Calculated properties

Within r2SCAN, a (11-20) slab of B2NP in #160 (8.7 Å thick film) is found to have a theoretical smallest direct gap of 1.341 eV.
Within PBEsol+D3(BJ), an atomically thin sheet of antimonselite (Sb2Se3) (2 layers thick) is found to have a theoretical smallest direct gap of 0.834 eV. Measurements on bulk Sb2Se3 (orthorhombic, Pnma) find a smallest direct gap of 1.17 eV (298 K).
A (0001) slab of β-Si3N4 (5.9 Å thick film) was studied in PBEsol, where its theoretical smallest direct gap equals 2.192 eV. In the lab, bulk Si3N4 (c (cubic), Fd-3m) shows a band gap of 4.8 eV.
Within HSE06@PBE, a (0 1 0) slab of alpha-HGaO2 in #62 (7.4 Å thick film) is found to have a theoretical smallest direct gap of 4.313 eV. Measurements on HGaO2 (Pnma) find a band gap of 4.9 eV (nanostructure, UV-vis absorption).
Within LDA, the (11-20) surface of SrAgAs in P63/mmc (8.9 Å film) is found to have a theoretical smallest direct gap of 0.216 eV.
Within PBE0@PBE, a (0 0 1) slab of α-cristobalite GeO2 (9.0 Å thick film) is found to have a theoretical smallest direct gap of 4.812 eV. Experimentally, bulk GeO2 (rutile, P42/mnm) has a band gap of 4.68 eV.
Within HSE06@PBE, the (100) surface of α-cristobalite SiO2 in P41212 (5.0 Å film) is found to have a theoretical smallest direct gap of 7.668 eV. When bulk SiO2 (P42/mnm) is measured, the optical gap is 8.75 eV (single crystal, 290 K, optical absorption threshold).
A (10-10) slab of wurtzite SnC in #186 (H-passivated thin film, t = 9.2 Å) was studied in PBEsol, where its theoretical smallest direct gap equals 1.884 eV.
KInTe2 in I4/mcm was studied in HSE06, where its theoretical smallest direct gap equals 2.026 eV.
The (11-20) surface of KBiS2 in R-3m (8.3 Å film) was studied in HSE06@PBE, where its theoretical smallest direct gap equals 2.756 eV. As measured, bulk KBiS2 (alloy, Fm-3m) has a band gap of 1.23 eV (diffuse reflectance).
Within HSE06@PBE, InAlN2 in #8 is found to have a theoretical smallest direct gap of 2.278 eV. As measured, Al0.5In0.5N (alloy, wurtzite, P63mc) has an optical gap of 2.56 eV (film, sputtered on sapphire, degenerate n-type 10^20-10^21 cm-3, Burstein-Moss shifted).
Within HSE06@PBE, a (1 1 0) slab of antifluorite Li2S (8.1 Å thick film) is found to have a theoretical smallest direct gap of 4.515 eV.
MgZnF4 in P-421m was studied in HSE06@PBE, where its theoretical smallest direct gap equals 7.527 eV.
An atomically thin sheet of Ge2SSe in #26 (2 layers thick) was studied in LDA, where its theoretical smallest direct gap equals 1.238 eV. Experiment gives bulk Ge2SSe (alloy, Pnma) a smallest direct gap of 1.38 eV (polarised absorption and photoreflectance).
A (0 0 1) slab of ZrS2 in #14 (6.2 Å thick film) was studied in HSE06@PBE, where its theoretical smallest direct gap equals 2.209 eV.
A (0 1 0) slab of CdBiS2Br in #12 (8.0 Å thick film) was studied in LDA, where its theoretical smallest direct gap equals 1.740 eV.